Calculated properties

* TiHf2O6 (P-3m1), on the lattice of Hf2ZrO6: GGA-PBEsol electron band mass 2.16 m_0
* gamma-zirconium monohydride (P42/mmc): GGA-PBEsol near-Fermi-level density of states (DOS, window half-width ≈ 0.2 eV) 0.529 states/eV per atom, mean magnitude of the group velocity on the Fermi surface 3.635 10⁵ m/s
* TaSbO5 (Amm2): GGA-PBE average electronic part of the relative permittivity 4.769, mean long-wavelength refractive index 2.184
* antifluorite lithium telluride (Fm-3m): rSCAN (remark: without LO-TO splitting) top zone-centre optical mode 299 cm^-1
* AlGaO3 (R3c): SevenNet-l3i5 (machine-learned potential) cell volume per atom 9.4 Å³ per atom
* LiAgO (P63/mmc): optB88-vdW (remark: doubtful) near-Fermi-level density of states (DOS, window half-width ≈ 0.2 eV) 0.134 states/eV per atom
* GeTi3O8 (R3m), +3.6% biaxial strain in the (0001) plane: GFN1-xTB (tight binding) (remark: doubtful) harmonic mean of the directional hole effective masses 2.533 m_0
* TiBr3, sheet: r²SCAN largest single-site spin moment (m_max) 0.900 μB
* NbTa2TiN4 (P2/m), at 1.5 GPa: PET-OMAD-S (machine-learned potential) cell volume per atom 10.2 Å³ per atom
* Cd3SSe2 (Imm2): PBE+D3(BJ) cell volume per atom 27.6 Å³ per atom
* Sc2InN3 (P-3m1): GGA-PBEsol bulk modulus K 202 GPa
* NbTaY2O8 (Immm): MACE-MPA-0 (machine-learned potential) lowest zone-center optical phonon frequency (negative if imaginary) -171.6 cm^-1
* WC-type tungsten mononitride: PBE+SOC near-Fermi-level density of states (DOS, window half-width ≈ 0.2 eV) 0.552 states/eV per atom, mean magnitude of the group velocity on the Fermi surface 6.359 10⁵ m/s
* AgOsYLu (F-43m): GGA-PBEsol cell volume per atom 19.9 Å³ per atom
* zinc-blende gallium phosphide, +2% uniaxial strain along [110], other dimensions held: r²SCAN harmonic mean of the directional hole effective masses 0.230 m_0, strain energy 3.930 meV per atom, σ_uniaxial (tensile > 0) 3.316 GPa [measured: unstrained GaP (F-43m): hole mass = 0.5 m_e (mean value)]
* NiPtGe (Pmn21): r²SCAN calculated bandgap 0.00 eV
* tetragonal lead titanate (P4mm), -0.8% biaxial strain in the (110) plane: GGA-PBEsol cell parameter a 3.855 angstrom, mass per unit volume 8.019 g/cm^3, average nearest-neighbor distance ⟨d_NN⟩ 1.991 angstrom, minimum distance from O to its nearest neighbors 1.769 angstrom, d_max from O to its first coordination shell 1.961 angstrom, strain perpendicular to the (110) plane 0.446 % [measured: unstrained PbTiO3 (tetragonal perovskite, P4mm): a = 3.902, c = 4.143 Å; unstrained PbTiO3 (tetragonal, P4mm): density = 7.95 g/cm³ (single crystal, 293 K)]
* Fe2CoNi (Pmmm), -1% uniaxial strain along [010]: GGA-PBEsol cell parameter a 2.502 angstrom, lattice parameter b 3.463 angstrom, c-axis lattice parameter 5.031 angstrom, mass per unit volume 8.738 g/cm^3, average nearest-neighbor distance ⟨d_NN⟩ 2.477 angstrom, minimum distance from Co to its nearest neighbors 2.476 angstrom
* Zn2PBr, two-dimensional crystal, +1.5% uniaxial strain along a shortest lattice vector, other dimensions held: r2SCAN+D3(BJ) (remark: doubtful) E_vac − E_CBM 3.72 eV
* GaAlSb2 (Cm), +3% uniaxial strain along [010]: HSE06@PBE calculated direct band gap 0.867 eV
* Zn3Mg4O7 (Cm), +3% uniaxial strain along [001]: rigid-ion Morse (force field) cell volume per atom 9.5 Å³ per atom
* Ni6Si2Ge (P-6), at 20 GPa: GGA-PBE near-Fermi-level density of states (DOS, window half-width ≈ 0.2 eV) 0.387 states/eV per atom
* ordered CdS0.5Se0.5 (R3m), -1% biaxial strain in the (0001) plane: SevenNet-l3i5+D3(BJ) (machine-learned potential) strain energy 1.314 meV per atom, mean biaxial stress (tension positive) -0.788 GPa
* silver bismuth selenide (I41/amd): revPBE+D3(BJ) cell volume per atom 23.9 Å³ per atom [measured: AgBiSe2 (R-3m): volume = 24.77 Å³/atom (diffraction)]
* LaPtInSi2 (Pmm2), +2% uniaxial strain along [100]: GGA-PBE cell volume per atom 20.7 Å³ per atom
* MnGeO4 (Cmmm): GGA-PBE (remark: not the ground state) θ_D from the mean sound velocity 654.7 K
* dyscrasite (Ag3Sb) (Pmm2): r²SCAN d_max from Ag to its first coordination shell 3.242 angstrom
* Cu3HgC (Pm-3m), +1.2% biaxial strain in the (001) plane: GGA-PBE lowest zone-center optical phonon frequency (negative if imaginary) 80.57 cm^-1
* NbTaLi2O6 (R3), +1.5% biaxial strain in the (0001) plane: GGA-PBE strain perpendicular to the (0001) plane -0.376 %
* boron nitride (F-43m): DFT-LDA calculated bandgap 4.46 eV [measured: band gap = 6.4 eV (zincblende, 300 K)]
* Co2SrAs2 (I4/mmm), +4.5% shear strain between [001] and [110]: r²SCAN magnetic moment per atom 0.24 Bohr magnetons per atom
* Ta2SnPtSe8 (P3m1): rev-vdW-DF2 near-Fermi-level density of states (DOS, window half-width ≈ 0.4 eV) 0.342 states/eV per atom